First-principles data

- VWTaC3 [R3, no. 146]: PBEsol lowest zone-center optical phonon frequency (negative if imaginary) 192.2 cm-1, phonon-limited in-plane resistivity ρ_ab at 300 K 39.08 μΩ·cm, c-axis ρ_e-ph at 300 K 50.45 μΩ·cm, electron-phonon coupling parameter 0.873, electron MFP at 300 K 2.101 nm
- In3Ag [P4/mmm, no. 123]: PET-OMat-S (machine-learned potential) cell volume per atom 24 Å³/atom
- Sc2Zr4C3 [C2/m, no. 12]: r²SCAN cell volume per atom 17 Å³/atom
- BiInK2Cl6 [R3, no. 146]: PBEsol (remark: without LO-TO splitting) highest Γ-point phonon frequency 237 cm-1
- LaSF [P-6m2, no. 187]: B1WC (remark: doubtful: it includes the strain energy of another functional's geometry) energy relative to the P4/nmm phase 68.47 meV atom⁻¹
- InV5 [Cmmm, no. 65]: MACE-MPA-0 (machine-learned potential) cell volume per atom 15 Å³/atom
- Ti2GeO6 [P-31m, no. 162]: HSE06 mass density 5.043 g/cm^3, average nearest-neighbour interatomic distance 1.928 Å, a-axis lattice constant 4.881 Å, unit-cell edge length c 4.219 Å, average distance from the Ge site to its 6 nearest neighbors 1.924 Å
- CoCeGe3 [I4mm, no. 107], uniaxially strained by -0.5% along [100]: PBEsol cell volume per atom 17 Å³/atom [observed: unstrained CoCeGe3 (I4mm): volume 18.34 Å³/atom (diffraction)]
- AuAg2Pt3Ca3Sr3 [C2, no. 5], +2.4% equibiaxial strain in (100): PET-OMat-S (machine-learned potential) lowest zone-center optical phonon frequency (negative if imaginary) 44.91 cm-1
- ordered Mg0.5Zn0.5S0.25Se0.75 [R3m, no. 160]: HISS+SOC theoretical band-gap energy 3.0 eV
- ordered Mg0.5Cd0.5S [P4/mmm, no. 123]: optB88-vdW theoretical band-gap energy 0.2 eV
- Zn10PdCo [C2/m, no. 12]: r²SCAN (remark: without LO-TO splitting) highest Γ-point phonon frequency 230 cm-1
- CsNaS [P4/nmm]: PET-OMAD-S (machine-learned potential) cell volume per atom 29 Å³/atom [observed: volume 30.43 Å³/atom (diffraction)]
- Sn2AgMg [P4/mmm, no. 123]: HSE06 density of states N(E) averaged over approximately E_F ± 0.2 eV 0.309 states/eV per atom, mean Fermi speed 10.92 10⁵ m/s
- ZnGa2 [C2/m, no. 12]: PBEsol (remark: doubtful) average nearest-neighbour interatomic distance 2.700 Å, unit-cell edge length c 7.441 Å
- Co2YLaGe2Si4 [Amm2, no. 38]: SevenNet-l3i5 (machine-learned potential) (remark: without LO-TO splitting) highest Γ-point phonon frequency 424 cm-1
- Ca3Se2Te [P-3m1, no. 164]: SOGGA Θ_D (elastic) 301.6 K
- InAuBaGe2 [I-4m2, no. 119]: r²SCAN cell volume per atom 24 Å³/atom
- ordered Mg0.5Zn0.5S [R3m, no. 160], -3% equibiaxial strain in (0001): DSH theoretical min. direct gap 4.455 eV
- ordered Rb0.5Cs0.25K0.25AgS [C2/m, no. 12]: GW (G0W0 from r2SCAN) theoretical band-gap energy 1.3 eV
- La2Co4ZnGe3 [P-4m2]: PBEsol lowest zone-center optical phonon frequency (negative if imaginary) 81.53 cm-1
- lonsdaleite (C) [P63/mmc], started as lonsdaleite: LDA cell volume per atom 6 Å³/atom [observed: volume 5.66 Å³/atom (diffraction)]
- Ba2SeH2 [P-3m1, no. 164]: HSE06 lowest zone-center optical phonon frequency (negative if imaginary) 70.08 cm-1
- PtRu2Nb [P4/mmm, no. 123]: PBEsol bulk modulus B 300 GPa
- GdHAt2 [P63/mmc, no. 194]: HSE06+D3(BJ) (remark: doubtful: it includes the strain energy of another functional's geometry) formation energy from the elements -1.4 eV/atom
- Mo3NbTa2C3 [P3m1, no. 156]: LDA formation energy from the elements -0.4 eV/atom
- Y2O3 [R-3c]: HSE06 theoretical band-gap energy 6.1 eV [observed: Y2O3 (cubic, Ia-3): band gap 5.6 eV]
- PbCdSSe [P3m1, no. 156]: AK13 effective mass of electrons 1.17 m_0
- Sc3In3GaN7 [R3m]: MACE-MPA-0 (machine-learned potential) cell volume per atom 12 Å³/atom
- ZrBaN2 [P4/nmm, no. 129], 12 GPa: PBEsol lowest zone-center optical phonon frequency (negative if imaginary) 85.48 cm-1
- Cd2HgZn3Te6 [P3m1]: MACE-MPA-0+D3(BJ) (machine-learned potential) G_Hill 14.50 GPa, modulus of elasticity (Hill average) 39.30 GPa, C11 65.97 GPa, C12 38.74 GPa, C13 29.63 GPa, C33 80.05 GPa
- SnAlPd [F-43m, no. 216]: vdW-DF3-opt1 cell volume per atom 20 Å³/atom